Calculated properties

In experiments on LiCl (Fm-3m) at ambient pressure, the volume is 17.00 Å³/atom (diffraction). When rock-salt LiCl (Fm-3m) (at 5 GPa) is calculated with PBEsol, the V/N is 14.5 Å³/atom.
When AlAs (F-43m) is measured, the volume is 22.67 Å³/atom (diffraction). When cubic AlAs is calculated with PET-OMat-S (machine-learned potential), the V/N is 23.6 Å³/atom.
We ran PET-MAD-S 1.6 (machine-learned potential) on YGaN2 (yttrium gallium nitride) (P-4m2) (+0.75% biaxial strain in the (110) plane) and found that its V/N is 14.6 Å³/atom.
Measurements on Ir (Fm-3m) find a volume of 14.15 Å³/atom (diffraction). When face-centered cubic Ir is calculated with PBE, the V/N is 14.4 Å³/atom.
When CdCo2Ge (Fm-3m) is calculated with LDA, the V/N is 12.5 Å³/atom.
We ran PET-OMAD-S (machine-learned potential) on 211 MAX phase AlNb2C (+1.2% uniaxial strain along [0001]) and found that its V/N is 14.4 Å³/atom.
Measurements on CsI (Pm-3m) find a volume of 47.62 Å³/atom (diffraction). When NaCl-type CsI is calculated with PET-OMAD-S (machine-learned potential), the V/N is 55.5 Å³/atom.
Experimentally, unstrained C (P63/mmc) has a volume of 8.82 Å³/atom (diffraction). We ran GFN1-xTB (tight binding) on graphite (C) (P63/mmc) (+1.2% biaxial strain in the (0001) plane) and found that its V/N is 8.7 Å³/atom.